Calculated properties

At the r²SCAN+rVV10 level, chalcopyrite lithium gallium ditelluride (I-42d, no. 122) shows a formation energy of -0.72 eV/atom. According to r2SCAN, lanthanum disilicide (P6/mmm, no. 191) has a net magnetic moment of 0.00 μB/atom. At the r²SCAN+rVV10 level, Cs2CuHCl6 (C2/m, no. 12) shows a net magnetic moment of 0.00 μB/atom. According to HSE06+D3, ScHBrCl (Cmc21, no. 36) has a calculated least direct gap of 3.92 eV, a density of 3.83 g/cm³ and an energy above competing phases of 2 meV/atom. According to r2SCAN, AlO(OH) (Pmn21) has a volume of 7.0 Å³/atom. Experimentally, it has a volume of 7.05 Å³/atom (diffraction). According to r2SCAN, ordered Na0.25Li0.75I (Pca21, no. 29) has an electronic permittivity of 2.94. According to r2SCAN, SrPd2Ga (P63/mmc, no. 194) has a width of the hyperbolic range of photon energy of 0.00 eV, a chroma C* of 6, a lightness L* of 76, a redness a* of 0.00, a yellowness b* of 6 and a least plasma energy over polarisations of 3.22 eV. At the r²SCAN with spin-orbit coupling, by independent particles and with the shift to HSE06's gap level, GaAl2AsSe3 (Cm) (gap: HSE06, wavelength: 589, thickness: 500) shows a spread of the onset of absorption between polarisations with spin-orbit coupling of 1.08 eV, a limiting solar efficiency of a film 500 nm thick with spin-orbit coupling of 13.4 % and an electronic permittivity by independent particles with spin-orbit coupling of 6.60. At the perturbation theory (r²SCAN) level, ZnBe4S5 (Imm2, no. 44) (temperature: 900, bands: hse06, carriers: holes, doping: 19) shows an electronic permittivity, as AMSET was given it of 5.1. At the r²SCAN, from the optical spectrum level, YVB4 (Cmmm) shows a plasma energy of the free electrons of 2.33 eV. At the r2SCAN level, TlCN (R3m, no. 160) shows a formation energy of 0.37 eV/atom. At the r2SCAN level, ThRe2SiC (Cmcm, no. 63) shows a net magnetic moment of 0.00 μB/atom.